Simulation summary

| compound | space group | system | method | remark | result | experiment |
|---|---|---|---|---|---|---|
| BaZnCr2O8 | R-3, #148 | neutral vacant Ba site, vs. pure elements, 48 atoms/cell | r²SCAN | - | defect formation enthalpy ΔHf 11.64 eV | - |
| Pb4SeTe3 | Cmmm, #65 | neutral vacant Pb site (next to 2 Se and 4 Te), periodic cell with 32 atoms | GGA-PBEsol | - | computed largest spacing between adjacent energy levels near the Fermi level 0.493 eV; computed HOMO-LUMO gap 0.000 eV | - |
| TaNbMoP3 | Cm, #8 | (010) face, 9.8 Å thin film | r²SCAN | - | work function φ 4.26 eV | - |
| In3GaSb4 | C2, #5 | - | r²SCAN | - | a-axis lattice constant 18.37 Å; unit-cell parameter b 3.146 Å; c 8.209 Å | - |
| Mg3PtGa3Ge2 | P-62m, #189 | As-for-Ge substitution, with 25% arsenic | GGA-PBEsol | - | electronic density of states near the Fermi level (within about 0.4 eV) 0.235 states/eV per atom | - |
| Ga5AlAsSb5 | P3m1 | Ge substituting for Ga (site 2 of 5), 1 in 15 | DFT-LDA | doubtful: it includes the strain energy of another functional's geometry | substitution energy 0.88 eV | - |
| K2TeBr4I2 | C2/m, #12 | (001) face, 12.9 Å thin film | HSE | - | ionization potential (IP) 6.42 eV | - |
| uranium nitride chloride | P4/nmm, #129 | (100) face, 3.8 Å thin film | GGA-PBEsol | - | net magnetization 0.67 Bohr magnetons per atom | - |
| CePdSb | P6_3/mmc, #194 | (11-20) face, 6.8 Å thin film | GGA-PBEsol | - | ⟨dNN⟩ 2.760 Å; film thickness (nucleus to nucleus) 4.973 Å; smallest interatomic separation 2.579 Å | - |
| magnesium orthogermanate | Fddd, #70 | (001) face, 10.8 Å thin film | vdW-DF2 | - | CBM depth below vacuum 4.27 eV | - |
| Po3Bi2 | R-3m, #166 | isolated sheet, 2-layer | TASK | - | ionization potential (IP) 4.70 eV | - |
| CsVI3 | P6_3/mmc, #194 | - | r²SCAN+D3(BJ)-ATM | not the ground state | atomic volume 39.3 Å³ per atom | volume 38.72 Å³/atom (diffraction) |
| MgCdZn2Se4 | P3m1, #156 | Bi-for-Zn substitution (site 1 of 2), substituted fraction x = 1/8 | HSE | - | computed largest spacing between adjacent energy levels near the Fermi level 0.794 eV; computed HOMO-LUMO gap 0.199 eV; total magnetic moment per cell 1 μ_B; largest on-site spin moment 0.330 μ_B | - |
| HfTi3Ge4 | Pmmm, #47 | neutral antisite Hf on the Ti sublattice (next to 8 Ge and 4 Ti), periodic cell with 32 atoms | GGA-PBEsol | - | electronic density of states near the Fermi level (within about 0.4 eV) 0.576 states/eV per atom | - |
| Hf7Nb12Mo2W7C21 | P1, #1 | intermediate pair | r²SCAN | - | electronic density of states near the Fermi level (within about 0.4 eV) 0.294 states/eV per atom | - |
| CuInCrS4 | Imma, #74 | neutral native Cr interstitial, periodic cell with 28 atoms | r²SCAN | - | electronic density of states near the Fermi level (within about 0.4 eV) 0.285 states/eV per atom; spin polarisation near the Fermi level 51.08 %; total magnetic moment per cell 14.01 μ_B; largest on-site spin moment 2.871 μ_B | - |